r2SCAN meta-GGA gives YNbO4 (space group P2/c) (under 7.5 GPa) a computed band gap of 3.93 eV. As measured, YNbO4 (monoclinic fergusonite, C2/c) at ambient pressure has a band gap of 4.55 eV (powder, UV-vis diffuse reflectance).
BEEF-vdW gives Tl2Pb2S3 (space group C2/m) (-1% biaxial strain in the (001) plane) a computed band gap of 0.71 eV.
DFT (PBEsol) predicts that V3Cu (space group Cmmm) (with the lattice vectors of V3Pd) has a computed band gap of 0.00 eV.
WC predicts that TiTa3Nb4 (space group P4/mmm) has a computed band gap of 0.00 eV.
r2SCAN meta-GGA predicts that Ti2GeSi3 (space group P4/nmm) has a computed band gap of 0.00 eV.
DD-RSH-CAM gives Na2CdS2 (space group P3m1) a computed band gap of 2.54 eV.
vdW-DF-cx predicts that PdCu4Sn (space group F-43m) has a computed band gap of 0.00 eV.
DFT (PBEsol) gives Ca3N2 (space group P-3m1) a computed band gap of 1.77 eV. Experimentally, Ca3N2 (α, anti-bixbyite, Ia-3) has a band gap of 1.55 eV.
revTPSS gives LaS2 (space group C2/m) a computed band gap of 1.98 eV.
r2SCAN0 predicts that Sc5Al3N8 (space group R-3m) has a computed band gap of 2.51 eV.
rSCAN predicts that SnSi3 (space group R3m) (biaxially strained by +1.6% in the (0001) plane, cell otherwise fixed) has a computed band gap of 0.45 eV.
RS-DDH gives MgGeO3 (space group C2/m) a computed band gap of 5.89 eV. As measured, MgGeO3 (Pbca) has an optical gap of 5.68 eV (polycrystal, 295 K, diffuse reflectance).
PBE0-1/3 predicts that KNbO3 (space group R-3) has a computed band gap of 7.05 eV.
DFT-LDA predicts that CdBiO2I (space group I4mm) has a computed band gap of 1.39 eV. Experimentally, CdBiO2I (alloy, I4/mmm) has a band gap of 2.52 eV (nanostructure, optical absorption edge).
mTASK predicts that SrCoO6I (space group P312) has a computed band gap of 2.60 eV.
OFR2 gives RuIr3 (space group Pm-3m) a computed band gap of 0.00 eV.